Q: What does r2SCAN give for V5CdC2 (space group No. 71)?
A: The volume is 12 Å³/atom.

Q: What does r2SCAN give for Pb3SnSe2Te2 (space group P4/mmm)?
A: The volume is 32 Å³/atom.

Q: What does HSE06 give for magnesium pyrovanadate (Mg2V2O7) (space group No. 2) (ε_[010] = +0.5%, uniaxial)?
A: The volume is 12 Å³/atom.
As measured, unstrained Mg2V2O7 (P-1) has a volume of 12.13 Å³/atom (diffraction).

Q: What does LDA give for manganese diboride (MnB2) (space group No. 191) (remark: not the ground state)?
A: The volume is 7 Å³/atom.
Experiment gives it a volume of 7.92 Å³/atom (diffraction).

Q: What does PBEsol give for CaFeSi2 (space group Cmcm)?
A: The volume is 17 Å³/atom.

Task: estimate the PBEsol result for BaLaMn2S5 (space group No. 123) (-0.75% isotropic strain within the (001) plane).
Answer: volume 21 Å³/atom

Q: What does PET-OMat-S (machine-learned potential) give for Sr2WTiO6 (space group C2/m)?
A: The volume is 13 Å³/atom.

Q: What does PBEsol give for AgCu8 (space group I4/mmm)?
A: The volume is 12 Å³/atom.

Task: estimate the PET-OMat-S+D3(BJ) (machine-learned potential) result for NaAcPb2S4 (space group Cccm).
Answer: volume 26 Å³/atom

Task: estimate the r2SCAN result for cobalt metagermanate (CoGeO3) (space group No. 155) (nonmagnetic calculation).
Answer: volume 9 Å³/atom
As measured, CoGeO3 (C2/c) has a volume of 11.11 Å³/atom (diffraction).

Q: What does SevenNet-0 (machine-learned potential) give for Co3Cu2Al (space group No. 12)?
A: The volume is 12 Å³/atom.

Q: What does LDA give for FeNi5As (space group No. 123)?
A: The volume is 11 Å³/atom.

Q: What does HSE06 give for Be3Zn3S4Te2 (space group P3m1) (+1.5% biaxial strain in the (0001) plane)?
A: The volume is 20 Å³/atom.

Q: What does HSE06 give for Ir2Ni (space group No. 164)?
A: The volume is 13 Å³/atom.

Q: What does r2SCAN give for ordered Hf0.75Zr0.25O2 (space group No. 121) (+2% isotropic strain within the (001) plane)?
A: The volume is 12 Å³/atom.

Q: What does PBEsol give for HfFe4Al8 (space group No. 139)?
A: The volume is 14 Å³/atom.

Q: What does r2SCAN give for Bi2GeO5 (space group No. 36)?
A: The volume is 15 Å³/atom.
In experiments on it, the volume is 14.46 Å³/atom (diffraction).

Task: estimate the PBEsol result for In4BP2As3 (space group R3m).
Answer: volume 24 Å³/atom

Q: What does PBEsol give for B5Al3PSb7 (space group Pmm2) (-1.6% uniaxial strain along [100])?
A: The volume is 21 Å³/atom.

Task: estimate the r2SCAN result for Mg3Ag2P2S (space group No. 123) (external pressure of 8 GPa).
Answer: volume 17 Å³/atom

Task: estimate the PBEsol result for Cu3PTe2S2 (space group Pc).
Answer: volume 21 Å³/atom

Q: What does r2SCAN give for ZnAlAsSe (space group R3m)?
A: The volume is 23 Å³/atom.

Q: What does PET-OMat-S (machine-learned potential) give for MgPbBi2 (space group P4/mmm)?
A: The volume is 30 Å³/atom.

Q: What does N12 give for Cr5Si (space group No. 65) (external pressure of 5 GPa)?
A: The volume is 11 Å³/atom.

Task: estimate the rev-vdW-DF2 result for simple cubic silicon (initially R-3m).
Answer: volume 16 Å³/atom
As measured, Si (Fd-3m) has a volume of 20.02 Å³/atom (diffraction).

Q: What does PBEsol give for Sr3Zr2Se7 (space group No. 139)?
A: The volume is 28 Å³/atom.

Task: estimate the r2SCAN result for C14H18Br2At2N2 (space group No. 2) (external pressure of 3 GPa).
Answer: volume 11 Å³/atom

Task: estimate the LDA result for TiMnAs (space group No. 189) (parallel spin alignment).
Answer: volume 13 Å³/atom

Task: estimate the r2SCAN+rVV10 result for KInBiH (space group No. 156).
Answer: volume 28 Å³/atom

Q: What does r2SCAN give for CaMgNiGa2 (space group No. 123) (external pressure of 1.5 GPa)?
A: The volume is 19 Å³/atom.

Task: estimate the r2SCAN result for Mg2Pt5P2 (space group No. 123).
Answer: volume 15 Å³/atom

Task: estimate the MACE-MPA-0 (machine-learned potential) result for MgGa2GeO6 (space group No. 148).
Answer: volume 11 Å³/atom